Simulation summary

| compound | symmetry | system | method | remark | result | lab value |
|---|---|---|---|---|---|---|
| orthorhombic LaMnSi$_2$O$_7$ | Cmme | - | PBE+U | - | formation energy from the elements -3.1 eV atom⁻¹ | - |
| Bi3AlN4 | P-43m | - | LDA (VWN) | - | near-Fermi-level density of states (DOS, window half-width ≈ 0.2 eV) 0.368 states/eV per atom | - |
| trigonal NiMoAl$_{10}$ | P312 | -1% (0001) biaxial strain | EAM (force field) | - | cell volume per atom 16 Å³ per atom | - |
| trigonal Pd$_5$CuSn$_6$ | P$\bar{3}$m1 | - | PET-OMat-S (machine-learned potential) | - | arithmetic mean of the Voigt and Reuss shear moduli 20.71 GPa; isotropic Young's modulus in the Voigt–Reuss–Hill (VRH) scheme 57.77 GPa; elastic constant C$_{11}$ 99.21 GPa; elastic constant C$_{12}$ 82.35 GPa; elastic constant C$_{13}$ 85.02 GPa; elastic constant C$_{33}$ 132.4 GPa | - |
| monoclinic AuB$_3$O$_6$ | C2 | at the lattice parameters of LaB$_3$O$_6$ | PBE | - | average nearest-neighbor distance ⟨d$_{NN}$⟩ 1.457 Å; average distance from the Au site to its 6 nearest neighbors 2.351 Å | - |
| BiSbS$_3$ | - | two-dimensional structure | PBE | - | formation energy from the elements -0.3 eV atom⁻¹ | - |
| orthorhombic KScTi$_2$O$_6$ | Amm2 | - | PBE | - | hole effective mass m$_h$* harmonically averaged over directions 1.729 mₑ | - |
| tetragonal GaAl$_2$SbAs$_2$ | I$\bar{4}$m2 | - | PBE | without LO-TO splitting | maximum zone-center phonon frequency (no LO-TO splitting) 356 cm^-1 | - |
| orthorhombic NbVN$_2$ | Pmm2 | - | PBEsol | - | cell volume per atom 10 Å³ per atom | - |
| cubic ordered Al$_{0.25}$Ga$_{0.75}$P | P$\bar{4}$3m | - | r²SCAN | - | theoretical band gap E$_g$ 1.9 eV | - |
| L12 Ni3Ge | Pm-3m | at 8 GPa | AM05 | doubtful | near-Fermi-level density of states (DOS, window half-width ≈ 0.2 eV) 0.471 states/eV per atom | - |
| monoclinic cobalt metagermanate | - | magnetic ordering: ferromagnetic | MS2 | - | maximum local spin moment 2.605 Bohr magnetons | CoGeO3 (C2/c): ordered moment 2.86 μB (single crystal, for Co, 3 K, single-crystal neutron diffraction) |
| spinel ZnCrFeO$_4$ | Imma | - | r²SCAN | - | magnetization M 0.3 μB/atom | - |
| monoclinic ordered Si$_{0.5}$Ge$_{0.5}$ | Cm | +1.2% (001) biaxial strain | PBEsol | - | cell volume per atom 22 Å³ per atom | - |
| orthorhombic IrSbTe | Pca2$_1$ | - | PBEsol | - | lowest ω$_{opt}$(Γ) (< 0 if imaginary) 90.47 cm^-1 | - |
| trigonal InGa$_2$Al$_3$N$_6$ | P3m1 | - | PBE+D4 | - | theoretical band gap E$_g$ 1.3 eV | - |
| monoclinic ordered PbS$_{0.25}$Se$_{0.25}$Te$_{0.5}$ | Pm | - | r2SCAN+rVV10 | - | formation energy from the elements -0.6 eV atom⁻¹ | - |
| B2 YCu | - | - | PET-MAD-S 1.6 (machine-learned potential) | without LO-TO splitting | maximum zone-center phonon frequency (no LO-TO splitting) 142 cm^-1 | - |
| alpha-zirconium monosilicide | Pnma | +0.75% (010) biaxial strain | optB88-vdW | - | near-Fermi-level density of states (DOS, window half-width ≈ 0.2 eV) 0.275 states/eV per atom | - |
| β-tin germanium | - | - | PBEsol+D3 | - | near-Fermi-level density of states (DOS, window half-width ≈ 0.2 eV) 0.396 states/eV per atom; Fermi-surface average of v$_F$ 13.51 10⁵ m/s | - |
| rhombohedral CrRuCN | R3m | - | PBE | - | cell volume per atom 10 Å³ per atom | - |
| TaVO5 | Pnma | -1.2% biaxial strain in the (001) plane | PBEsol | - | theoretical band gap E$_g$ 2.1 eV | - |
| trigonal TlAlPAs | P3m1 | - | GW (G₀W₀@PBE) | - | theoretical band gap E$_g$ 0.6 eV | - |
| Zr3Si3N8 | P-6 | +1.6% biaxial strain in the (0001) plane, other dimensions held | PBE | - | E$_{strained}$ − E$_{unstrained}$ 6.669 meV/atom; mean in-plane stress σ$_∥$ (positive = tensile) 5.333 GPa | - |